Computed values

compound & space group & system & observed & method & remark & result \\
\hline
AgIrS$_{2}$ & R-3m, #166 & - & - & GGA-PBEsol & without LO-TO splitting & highest optical phonon frequency at Γ 334 1/cm \\
Y$_{2}$MoWO$_{8}$ & C2, #5 & - & - & r2SCAN meta-GGA & - & formation energy -2.96 eV atom⁻¹ \\
Cd$_{2}$Si & Fm-3m, #225 & - & - & r2SCAN meta-GGA & - & average volume per atom 22.1 Å^3/atom \\
iron thiogallate (FeGa$_{2}$S$_{4}$) & P-42m, #111 & using the FeGa$_{2}$Se$_{4}$ cell parameters & - & SCAN+rVV10 & - & maximum site-projected spin moment 3.455 μB \\
GaAsSiSe & P3m1, #156 & - & - & HSE06+D3(BJ) & - & calculated E$_{g}$ 1.00 eV \\
Cu3Au-type PtNi$_{3}$ & - & (110) in-plane biaxial strain of +2%, no out-of-plane cell relaxation & unstrained PtNi3 (Cu3Au type, Pm-3m): saturation moment per atom = 0.415 μB (0 K, ordered state) & HSE06 hybrid DFT & doubtful: the cells may be in different spin or electronic states, so their differences needn't come from the stated change & net spin moment 0.86 μB per atom \\
V$_{2}$WB$_{6}$ & R-3m, #166 & - & - & HSE06 hybrid DFT & - & formation energy -0.57 eV atom⁻¹ \\
YHfTaO$_{6}$ & P4$_{2}$nm, #102 & - & - & MACE-MPA-0+D3(BJ) (machine-learned potential) & - & average volume per atom 13.1 Å^3/atom \\
Ru2GeAl & P4/mmm & - & - & DFT-LDA & - & average volume per atom 13.1 Å^3/atom \\
Cd$_{3}$SeTe$_{2}$ & P6$_{3}$mc, #186 & - & - & r2SCAN meta-GGA & without LO-TO splitting & highest optical phonon frequency at Γ 190 1/cm \\
SnSi$_{4}$C$_{5}$ & I-4m2, #119 & - & - & GFN1-xTB (tight binding) & doubtful & hole effective mass (harmonic mean over directions) 0.825 m₀ \\
Cu$_{3}$Ni$_{4}$Ge$_{2}$ & P-3m1, #164 & - & - & HSE06 hybrid DFT & - & DOS within ~0.2 eV of E$_{F}$ 0.399 states/eV per atom \\
NaSr$_{2}$TlCl$_{6}$ & R3, #146 & - & - & GGA-PBEsol & - & polycrystalline shear modulus in the Voigt-Reuss-Hill approximation 6.98 GPa; E$_{Hill}$ 19.04 GPa; C11 33.86 GPa; C12 21.35 GPa; C13 18.84 GPa \\
Sc$_{2}$Ni$_{2}$Pb & Immm, #71 & - & - & HSE06 hybrid DFT & without LO-TO splitting & highest optical phonon frequency at Γ 255 1/cm \\
Rb$_{2}$Cs$_{2}$Zn$_{4}$AsP$_{3}$ & Cm, #8 & - & - & r2SCAN meta-GGA & - & average volume per atom 27.8 Å^3/atom \\
In2Al2NP3 & C2 & - & - & r2SCAN meta-GGA & - & formation energy -0.55 eV atom⁻¹ \\
MgZnSe2 & P3m1 & at 3 GPa & - & PET-MAD-S 1.6 (machine-learned potential) & - & average volume per atom 23.3 Å^3/atom \\
Cr$_{3}$PtN & Pm-3m, #221 & - & - & HISS & - & average volume per atom 11.0 Å^3/atom \\
Ga$_{2}$GeSb$_{2}$Te$_{7}$ & P-3m1, #164 & using the Sc$_{2}$GeSb$_{2}$Te$_{7}$ cell parameters & - & DFT-LDA & doubtful & DOS within ~0.4 eV of E$_{F}$ 0.351 states/eV per atom \\
YCdSi & P-62m, #189 & - & - & HSE06 hybrid DFT & - & formation energy -0.50 eV atom⁻¹ \\
B$_{3}$GaAlSb$_{5}$ & R3m, #160 & - & - & r2SCAN meta-GGA & doubtful: the gap is so narrow that the bands may be crossed or inverted & calculated direct band gap 0.059 eV \\
CdHgZn$_{4}$S$_{6}$ & P3m1, #156 & - & - & r²SCAN-L & - & average volume per atom 21.7 Å^3/atom \\
2H-copper aluminum oxide & P6$_{3}$/mmc, #194 & - & volume = 9.99 Å³/atom (diffraction) & HSE06 hybrid DFT & - & average volume per atom 10.0 Å^3/atom \\
Mg$_{2}$CdZnO$_{4}$ & P-4m2, #115 & uniaxial [001] strain of +0.5% & - & GGA-PBEsol & without LO-TO splitting & highest optical phonon frequency at Γ 607 1/cm \\